DFT results

| Crystal | Space group | System | Functional | Average volume per atom [Å³ per atom] | experiment |
|---|---|---|---|---|---|
| hafnium germanate (HfGeO$_{4}$) | Cmmm | - | MACE-MPA-0 (machine-learned potential) | 11.2 | HfGeO4 (I41/a): volume 10.34 Å³/atom (diffraction) |
| shandite (Ni$_{3}$Pb$_{2}$S$_{2}$) | - | +3% biaxial strain in the (0001) plane | SevenNet-l3i5 (machine-learned potential) | 18.7 | unstrained Ni3Pb2S2 (R-3m): volume 17.51 Å³/atom (diffraction) |